crystal & symmetry & theory & remark & result & expt. \\
\hline
triclinic Mo2O3(OH) & P1 & r2SCAN+U & - & maximum on-site magnetic moment 1.68 Bohr magnetons; magnetic polarization J 0.00 T; magnetic energy difference ΔE = E_other − EFM (lowest-energy other order) -6 meV per magnetic atom & - \\
orthorhombic Mn3Zn3C (manganese zinc carbide) & Pbcm & GGA-PBEsol & - & maximum on-site magnetic moment 1.70 Bohr magnetons; magnetic polarization J 0.00 T; magnitude of the spin polarisation of the Fermi-level density of states 0.00 %; magnetic energy difference ΔE = E_other − EFM (lowest-energy other order) -60 meV per magnetic atom & - \\
Ba2FeCo3As4 & Cm & r²SCAN & - & maximum on-site magnetic moment 2.73 Bohr magnetons; magnetic polarization J 0.00 T; magnitude of the spin polarisation of the Fermi-level density of states 0.00 % & - \\
orthorhombic ZnNiSb2S5 & Pbcm & r2SCAN+rVV10 & - & maximum on-site magnetic moment 1.18 Bohr magnetons; magnetic polarization J 0.00 T; magnetic energy difference ΔE = E_other − EFM (lowest-energy other order) -84 meV per magnetic atom & - \\
monoclinic MnTc3O8 (manganese technetium oxide) & C2/m & r²SCAN & the magnetic order is undecided & maximum on-site magnetic moment 2.50 Bohr magnetons; magnetic polarization J 0.05 T; magnitude of the spin polarisation of the Fermi-level density of states 14 % & - \\
PtO(NO3)2 & Cmme & r2SCAN+rVV10 & the magnetic order is undecided & maximum on-site magnetic moment 0.19 Bohr magnetons; magnetic polarization J 0.00 T; magnitude of the spin polarisation of the Fermi-level density of states 0.00 %; magnetic energy difference ΔE = E_other − EFM (lowest-energy other order) 0.0 meV per magnetic atom & - \\
rhombohedral Ti-Mn-Al compound Ti4Mn4Al & R-3 & r²SCAN & the magnetic order is undecided & maximum on-site magnetic moment 2.85 Bohr magnetons; magnetic polarization J 0.50 T; magnitude of the spin polarisation of the Fermi-level density of states 29 %; magnetic energy difference ΔE = E_other − EFM (lowest-energy other order) 57 meV per magnetic atom & - \\
monoclinic Fe2O(PO4) & C2/c & r2SCAN+U & - & maximum on-site magnetic moment 3.93 Bohr magnetons; magnetic polarization J 0.00 T; magnetic energy difference ΔE = E_other − EFM (lowest-energy other order) -58 meV per magnetic atom & Fe2O(PO4) (Pnma): ordered moment = 4.22 μB (for Fe, the larger of two iron sites, at 12.1 K) \\
L12 Fe3Ge & - & r2SCAN+rVV10 & - & maximum on-site magnetic moment 2.71 Bohr magnetons; magnetic polarization J 1.86 T; magnitude of the spin polarisation of the Fermi-level density of states 19 %; magnetic energy difference ΔE = E_other − EFM (lowest-energy other order) 158 meV per magnetic atom & ordered moment = 2.2 μB (for Fe, by magnetisation measurements), saturation moment per atom = 1.65 μB (cubic L1_2 (ε1), 0 K) \\
triclinic Cs3CoFe3O8 (cesium cobalt iron oxide) & P1 & HSE & - & maximum on-site magnetic moment 3.86 Bohr magnetons; magnetic polarization J 0.79 T & - \\
orthorhombic ordered MnSn0.5Si0.5O3 & Pna21 & r2SCAN+U+rVV10 & - & maximum on-site magnetic moment 4.03 Bohr magnetons; magnetic polarization J 0.00 T; magnetic energy difference ΔE = E_other − EFM (lowest-energy other order) -38 meV per magnetic atom & - \\
CmPS3 & P-1 & r2SCAN+rVV10 & - & maximum on-site magnetic moment 6.68 Bohr magnetons; magnetic polarization J 0.00 T; magnetic energy difference ΔE = E_other − EFM (lowest-energy other order) -10 meV per magnetic atom & - \\
CsLiFeCrV2O9 & P21/m & r²SCAN & the magnetic order is undecided & maximum on-site magnetic moment 3.57 Bohr magnetons; magnetic polarization J 0.10 T; magnetic energy difference ΔE = E_other − EFM (lowest-energy other order) -86 meV per magnetic atom & - \\
perovskite YTiO3 & - & r2SCAN+U & - & maximum on-site magnetic moment 0.68 Bohr magnetons; magnetic polarization J 0.20 T; magnetic energy difference ΔE = E_other − EFM (lowest-energy other order) 5 meV per magnetic atom & ordered moment = 0.753 μB (for Ti, 2 K, neutron powder diffraction), saturation moment per atom = 0.168 μB (orthorhombic GdFeO3-type perovskite, single crystal, 5 K, SQUID magnetometry) \\
CoPd7Se8 & P-4 & r²SCAN & - & maximum on-site magnetic moment 1.26 Bohr magnetons; magnetic polarization J 0.00 T; magnitude of the spin polarisation of the Fermi-level density of states 0.00 %; magnetic energy difference ΔE = E_other − EFM (lowest-energy other order) -5 meV per magnetic atom & - \\
Hf2TiO5 & Pca21 & r2SCAN+U & - & maximum on-site magnetic moment 0.65 Bohr magnetons; magnetic polarization J 0.00 T; magnetic energy difference ΔE = E_other − EFM (lowest-energy other order) -21.1 meV per magnetic atom & - \\